Calculated properties

r²SCAN predicts that tetragonal In<sub>2</sub>S<sub>2</sub>Te [I4<sub>1</sub>md] has a calculated smallest direct gap of 2.048 eV.

MACE-MPA-0+D3(BJ) (machine-learned potential) gives orthorhombic NaCoO<sub>2</sub> [Pmmn] (-1% uniaxial strain along [001]) a volume of 10.3 Å³/atom.

PET-OMat-S (machine-learned potential) predicts that tetragonal InGaPAs [P-4m2] (-1.2% biaxial strain in the (110) plane) has a volume of 24.7 Å³/atom.

PBE0@PBE gives orthorhombic SnGeSi<sub>2</sub>O<sub>8</sub> [Pmmm] a calculated smallest direct gap of 4.800 eV.

GGA-PBEsol predicts that Ag2CO3 [P21/m] (-0.8% uniaxial strain along [010]) (remark: doubtful) has a hole mass (harmonic mean over directions) of 1.062 m_e.

GGA-PBEsol predicts that rhombohedral RhPt [R-3m] (+0.8% biaxial strain in the (0001) plane) has a strain normal to the (0001) plane of -0.643 %.

GGA-PBEsol predicts that 6H-SiC [P6<sub>3</sub>mc] has an elastic Debye temperature of 1145 K. As measured, it has a Debye temperature of 1200 K (6H, 300 K).

PBE+D3(BJ) predicts that MgAl2S2Se2 [R-3m] has a calculated band gap of 2.32 eV.

DFT-LDA gives NaBiPI [R3m] (remark: doubtful) a mean electron mass of 0.30 m_e.

RPBE gives tetragonal MgAlCH [P4/mmm] (-0.75% uniaxial strain along [110]) (remark: without LO-TO splitting) a top optical phonon of 916 cm-1.

PBE+D3(BJ) gives hexagonal AlBNP [P-6m2] (+3% uniaxial strain along [11-20], other dimensions held) a calculated band gap of 0.16 eV.

EAM (force field) gives monoclinic NiAl<sub>4</sub> [C2/m] (at 10 GPa) a volume of 13.4 Å³/atom.

GGA-PBE predicts that Cu3VSe2S2 [Cmm2] (+1.2% biaxial strain in the (010) plane) (remark: doubtful) has a mean electron mass of 1.67 m_e.

rigid-ion Morse (force field) predicts that karrooite (MgTi<sub>2</sub>O<sub>5</sub>) (+2% biaxial strain in the (001) plane) has an energy relative to the unstrained cell of 9.520 meV/atom and a mean in-plane stress, positive in tension of 6.329 GPa.

rSCAN gives rhombohedral KYS<sub>2</sub> [R-3m] a calculated band gap of 2.72 eV. Measurements on KYS2 (R-3m) find an optical gap of 4.01 eV (at room temperature, from photoluminescence excitation spectra, on an Eu-doped single crystal).

r²SCAN predicts that Y2TaNbO8 [C2] (+1.5% uniaxial strain along [001]) has a hole mass (harmonic mean over directions) of 1.753 m_e.

GGA-PBEsol predicts that tetragonal Ba<sub>3</sub>ZrTi<sub>2</sub>O<sub>9</sub> [P4mm] (-1.2% biaxial strain in the (001) plane) has a volume of 13.3 Å³/atom.

GGA-PBE predicts that rocksalt GaN (remark: without LO-TO splitting) has a top optical phonon of 209 cm-1. When GaN (F-43m) is measured, the highest zone-centre phonon is 552 cm⁻¹.

PBE0@PBE predicts that rhombohedral GaAlO<sub>3</sub> [R3c] (-1.5% biaxial strain in the (10-10) plane) has a calculated band gap of 6.60 eV. In the lab, GaAlO3 (alloy, R-3c) shows a band gap of 6.45 eV (film, XPS energy-loss onset).

GGA-PBE predicts that tetragonal La<sub>3</sub>TiAl<sub>2</sub>O<sub>9</sub> [P4/mmm] (remark: doubtful) has a largest spin moment on one atom of 0.347 μB.

WC gives rhombohedral NaBiRu<sub>2</sub>O<sub>6</sub> [R3] (remark: doubtful: it includes the strain energy of another functional's geometry) an energy relative to the P4mm structure of -45.43 meV/atom.

MS2 predicts that cubic KNbCl<sub>6</sub> [F-43m] has a calculated band gap of 2.35 eV.

CHGNet 0.3.0 (machine-learned potential) predicts that LuIn3 [Pm-3m] (-3.6% biaxial strain in the (001) plane, other dimensions held) has an energy relative to the unstrained cell of 26.24 meV/atom and a mean in-plane stress, positive in tension of -5.647 GPa.

DFT-LDA gives CsAu [Pm-3m] (-0.75% uniaxial strain along [111]) a hole mass (harmonic mean over directions) of 0.096 m_e, an energy relative to the unstrained cell of 0.230 meV/atom and a uniaxial stress, positive in tension of -0.282 GPa.